Computed values

Task: estimate the PET-OMat-S (machine-learned potential) result for Si4GeSn3 (No. 8) (+2.4% equibiaxial strain in (001)).
Answer: mean atomic volume 26.9 Å³ per atom

Q: What does PET-OMAD-S (machine-learned potential) give for ZrTaSiSn (No. 47) (12 GPa)?
A: The mean atomic volume is 17.2 Å³ per atom.

Q: What does LDA give for Bi4NO4I (No. 12)?
A: The mean atomic volume is 18.3 Å³ per atom.

Task: estimate the PBEsol result for Ga4AsP3 (No. 215).
Answer: mean atomic volume 20.7 Å³ per atom

Q: What does r²SCAN give for BVO4 (I-4) (remark: doubtful)?
A: The mean atomic volume is 14.1 Å³ per atom.

Q: What does PBEsol give for Nb3Ta4C7 (No. 166) (-3% equibiaxial strain in (0001))?
A: The mean atomic volume is 10.6 Å³ per atom.

Q: What does rigid-ion Morse (force field) give for MnCoSn2O6 (R3) (+3% biaxial strain in the (0001) plane) (remark: not the ground state)?
A: The mean atomic volume is 11.9 Å³ per atom.

Q: What does LDA give for HFeSe2 (No. 58) (+1.5% equibiaxial strain in (100))?
A: The mean atomic volume is 13.5 Å³ per atom.

Q: What does vdW-DF give for rhombohedral lanthanum aluminate (No. 167)?
A: The mean atomic volume is 11.5 Å³ per atom.
Experiment gives it a volume of 10.85 Å³/atom (diffraction).

Q: What does CHGNet 0.3.0 (machine-learned potential) give for cubic SrRuO3 (Pm-3m)?
A: The mean atomic volume is 12.6 Å³ per atom.
Experiment gives SrRuO3 (Pnma) a volume of 12.08 Å³/atom (diffraction).

Task: estimate the LDA result for MgLu (Pm-3m).
Answer: mean atomic volume 23.6 Å³ per atom
Experimentally, it has a volume of 25.33 Å³/atom (diffraction).

Q: What does PBEsol give for Al5Ti3 (No. 47) (uniaxial strain ε = -2% along [100])?
A: The mean atomic volume is 15.6 Å³ per atom.

Q: What does LDA give for GeSb2S4 (No. 166) (+0.5% equibiaxial strain in (0001)) (remark: doubtful: it relaxed to a cell whose proportions differ from the given one's by over 8%)?
A: The mean atomic volume is 21.0 Å³ per atom.

Task: estimate the PBE result for Al3Ga3Pd4La2 (No. 191) (+1% equibiaxial strain in (10-10)).
Answer: mean atomic volume 19.2 Å³ per atom

Q: What does GFN1-xTB (tight binding) give for cubic boron arsenide?
A: The mean atomic volume is 13.1 Å³ per atom.
In experiments on it, the volume is 13.63 Å³/atom (diffraction).

Task: estimate the r²SCAN result for SnCu2Ag (No. 166) (3 GPa).
Answer: mean atomic volume 15.4 Å³ per atom

Q: What does PBEsol give for Cd2SeS (P-4m2) (-0.75% biaxial strain in the (001) plane)?
A: The mean atomic volume is 26.4 Å³ per atom.

Task: estimate the PBEsol result for zinc metatitanate (ZnTiO3) (No. 221) (8 GPa).
Answer: mean atomic volume 10.5 Å³ per atom

Q: What does PET-MAD-S 1.6 (machine-learned potential) give for NbTaSiGe (Pmmm)?
A: The mean atomic volume is 16.4 Å³ per atom.

Q: What does PET-MAD-S 1.6 (machine-learned potential) give for Hf2Ba2N3Cl3 (No. 115)?
A: The mean atomic volume is 21.1 Å³ per atom.

Q: What does r²SCAN give for alpha-germanium nitride?
A: The mean atomic volume is 12.4 Å³ per atom.

Q: What does PBE give for α-CsCl (Pm-3m) (-1.5% biaxial strain in the (111) plane)?
A: The mean atomic volume is 36.6 Å³ per atom.
In the lab, unstrained CsCl (Pm-3m) shows a volume of 34.84 Å³/atom (diffraction).

Task: estimate the PET-OMat-S (machine-learned potential) result for Ga2InSb3 (No. 156).
Answer: mean atomic volume 32.2 Å³ per atom

Q: What does LDA give for HfTiSi2 (Pmc21) (+4.5% biaxial strain in the (001) plane)?
A: The mean atomic volume is 16.1 Å³ per atom.